Calculated properties

orthorhombic BaTiO3(100) with a Ba2SnO4(001) overlayer, coincidence cell 3
functional: r2SCAN+rVV10
work of separation: 1.18 J/m²
shortest distance across: 1.83 Å
interface dipole: -2.70 eV

Na2Se(110)/ZnSe(110) stack
functional: r2SCAN+rVV10 with HSE06 band edges
valence offset (film less substrate): -0.565 eV
conduction offset (film less substrate): 0.0410 eV

P21/m Zn3Mo2O9(001) on I41/a CaMoO4(001)
functional: r2SCAN+rVV10
work of separation: 1.06 J/m²
shortest distance across: 2.11 Å
interface dipole: -0.0910 eV

ZrS2/PtSe2 bilayer
functional: r2SCAN+rVV10 with HSE06 band edges
remark: this method failed a lab check: barrier for holes
hole barrier from the lower sheet into the upper: 1.06 eV

As2S3(010) with a Sc3InN(100) overlayer
functional: r2SCAN+rVV10
remark: this method failed a lab check: work of separation
work of separation: 3.26 J/m²

2H-silicon carbide (space group P63mc)
functional: r2SCAN
volume: 10.3 Å³ per atom
expt.: volume = 10.34 Å³/atom (diffraction)

P-62m Pd2Ge(11-21) on P-62m Pt2Ge(11-21)
functional: r2SCAN+rVV10
work of separation: 3.04 J/m²
shortest distance across: 2.40 Å
contact potential: -0.309 eV

Ba2BiSbO6(10-14) with a SiC(110) (F-43m) overlayer
functional: r2SCAN+rVV10
work of separation: 2.01 J/m²
shortest distance across: 1.64 Å
interface dipole: 0.952 eV

MoPt2-type VPt2
functional: r2SCAN
largest atomic moment: 1.11 μB
magnetisation: 0.00 T
size of the spin polarisation at Fermi level: 0.00 %
lead of parallel spins over the best other order: -53 meV per magnetic atom

CaWO4(001) with a BeSe(110) overlayer, coincidence cell 2
functional: r2SCAN+rVV10
work of separation: 0.472 J/m²
shortest distance across: 1.58 Å
interface dipole: 1.37 eV

InOCl/antimonene bilayer
functional: r2SCAN+rVV10 with HSE06 band edges
electron barrier from the lower sheet into the upper: -0.944 eV

Ccce AuSn4(110) on Cmcm TlI(001)
functional: r2SCAN+rVV10
shortest distance across: 3.01 Å
interface dipole: 0.0714 eV

SrS(100) with a Pd(100) overlayer
functional: r2SCAN+rVV10
shortest distance across: 2.57 Å
interface dipole: 2.33 eV

interface between Fe(110) and anti-CdI2-structured Ta2C(01−11)
functional: r2SCAN+rVV10
work of separation: 4.17 J/m²
work of adhesion (at most twice the metal's surface energy): 4.17 J/m²
contact angle: 62.0 degrees
spacing: 2.05 Å

InGaAs2(100) [zincblende (110)] with a BaCu2S2(001) overlayer
functional: r2SCAN+rVV10
work of separation: 0.966 J/m²
shortest distance across: 2.32 Å
interface dipole: 0.0864 eV

KCl(100)/Na3OCl(100) stack
functional: r2SCAN+rVV10 with HSE06 band edges
valence offset (film less substrate): -2.49 eV
conduction offset (film less substrate): 0.446 eV

InGaP2(110) contacted by TiC
functional: r2SCAN
interface energy: 0.539 J/m²

SrSe(100)/tetragonal GeO2(100) stack
functional: r2SCAN+rVV10 with HSE06 band edges
valence offset (film less substrate): 2.24 eV
conduction offset (film less substrate): 1.43 eV

R-3m Bi2GeTe4(0001) on P4/nmm NaMgAs(001)
functional: r2SCAN+rVV10 with HSE06 band edges
valence offset (film less substrate): -0.801 eV
conduction offset (film less substrate): -2.21 eV

Al(110)/PdSe2 monolayer junction
functional: r2SCAN+rVV10 with HSE06 band edges
remark: the sheet didn't stay whole; this method failed a lab check: a barrier's change between two contacts, against spectra
electron barrier: 0.799 eV
hole barrier: 1.45 eV

Zr(10-10) on Ag2BaSnS4(010)
functional: r2SCAN+rVV10 with HSE06 band edges
remark: this method failed a lab check: a barrier's change between two metals on one substrate
electron barrier: 0.461 eV
hole barrier: 0.859 eV

Fm-3m PtSn2(110) on C2/m Sc2Si2O7(010)
functional: r2SCAN+rVV10
shortest distance across: 2.21 Å
interface dipole: 0.970 eV

AlP(001) contacted by Zr
functional: r2SCAN
interface energy: -0.952 J/m²

CsAu(110)/BaSnO3(100) stack, coincidence cell 3
functional: r2SCAN+rVV10 with HSE06 band edges
valence offset (film less substrate): 1.62 eV
conduction offset (film less substrate): 0.109 eV

RbIO3(11-20)/AlGaAs2(112) [zincblende (110)] stack, coincidence cell 2
functional: r2SCAN+rVV10 with HSE06 band edges
valence offset (film less substrate): -2.99 eV
conduction offset (film less substrate): -1.16 eV

Fm-3m YSe(100) on R-3m AgScO2(01-12)
functional: r2SCAN+rVV10
remark: this method failed a lab check: work of separation
work of separation: 1.55 J/m²

Pb2ZrTiO6(100) [perovskite (110)]/tetragonal BaTiO3(110) stack, coincidence cell 3
functional: r2SCAN+rVV10 with HSE06 band edges
valence offset (film less substrate): 0.542 eV

Na2O(111)/TiO2(101) (I41/amd) stack
functional: r2SCAN+rVV10 with HSE06 band edges
valence offset (film less substrate): 2.21 eV
conduction offset (film less substrate): 2.21 eV

Fd-3m TiW(111) [bcc (111)] on P-3m1 CaMg2Sb2(0001)
functional: r2SCAN+rVV10 with HSE06 band edges
remark: this method failed a lab check: a barrier's change between two metals on one substrate
electron barrier: 0.134 eV
hole barrier: 1.04 eV

rhombohedral GeTe(11-20)/PtS(112) stack, coincidence cell 2
functional: r2SCAN+rVV10 with HSE06 band edges
valence offset (film less substrate): 0.563 eV
conduction offset (film less substrate): -0.298 eV

ScSi(010) with a HoRh(110) overlayer, coincidence cell 3
functional: r2SCAN+rVV10
work of separation: 2.09 J/m²
shortest distance across: 2.40 Å
contact potential: 1.09 eV

SrTiO3(100) with a ScPd3(100) overlayer
functional: r2SCAN+rVV10
remark: this method failed a lab check: work of separation
work of separation: 2.01 J/m²